HSE06, of the electrons alone, at long wavelengths predicts that CsMgF3 in Pm-3m has a birefringence of 0.000 and a refractive index of 1.520.
HSE gives Bi1 Ge1 O6 V1 in No. 149 a calculated bandgap of 1.65 eV.
r2SCAN+rVV10 gives BeF2 in P1 an average sound velocity vm of 3.05 km/s, a maximum speed of sound in any direction of 5.69 km/s, a minimum sound velocity over all directions of 2.04 km/s, a characteristic acoustic impedance of the polycrystalline material of 7.1 MRayl and a κ_min (Cahill, 300 K) of 0.83 W/m·K.
isotropic Eliashberg theory in PBEsol gives Ge1 Li1 Rh2 in No. 225 a Tc (isotropic Migdal–Eliashberg) of 0.0 K.
GGA-PBEsol predicts that Zr3As in Pnma has a direction-averaged CLTE (PBEsol, full QHA, T = 300 K) of 7.7 10⁻⁶/K, a fraction of the positive thermal expansion canceled by negative-Grüneisen modes at 300 K (PBEsol) of 0.0 % and a mismatch of mean αL(300–1000 K) with 8 × 10⁻⁶ K⁻¹ (DFT-PBEsol) of 0.1 10⁻⁶/K.
r²SCAN predicts that Al1 Cu2 Li4 Sn1 in No. 115 has a ρ of 4.32 g/cm3, a decomposition energy ΔEd (compound minus competing phases) of 86 meV per atom, a cohesion energy of 2.87 eV per atom and a DOS at the Fermi level of 0.28 per eV per atom.
r²SCAN gives La3 Th1 in No. 123 a decomposition energy ΔEd (compound minus competing phases) of 20 meV per atom and a DOS at the Fermi level of 1.42 per eV per atom.
r²SCAN predicts that Sb2Se2S in R-3m has a high-frequency dielectric constant of 17.54, a frequency of the softest optical mode at the Brillouin-zone center of 45 cm-1, a maximum zone-center phonon frequency with LO-TO splitting of 244 cm-1 and an average frequency ω_avg of the polar lattice vibrations of 70 cm-1.
In experiments on Sr10Al2ClF25 (Fd-3m), the volume is 14.57 Å³/atom (diffraction). r²SCAN gives Sr10Al2ClF25 in Fd-3m an average volume per atom of 14.5 Å3/atom.
r²SCAN gives SrCuAg in Imm2 an average volume per atom of 23.1 Å3/atom.
r²SCAN predicts that In1 Sr1 Tl1 in No. 186 has a net magnetic moment μ of 0.00 Bohr magnetons per atom.
r²SCAN gives Ac1 Ge1 Ru1 in No. 129 a ρ of 9.22 g/cm3, a decomposition energy ΔEd (compound minus competing phases) of -17 meV per atom, a cohesion energy of 5.22 eV per atom and a DOS at the Fermi level of 0.72 per eV per atom.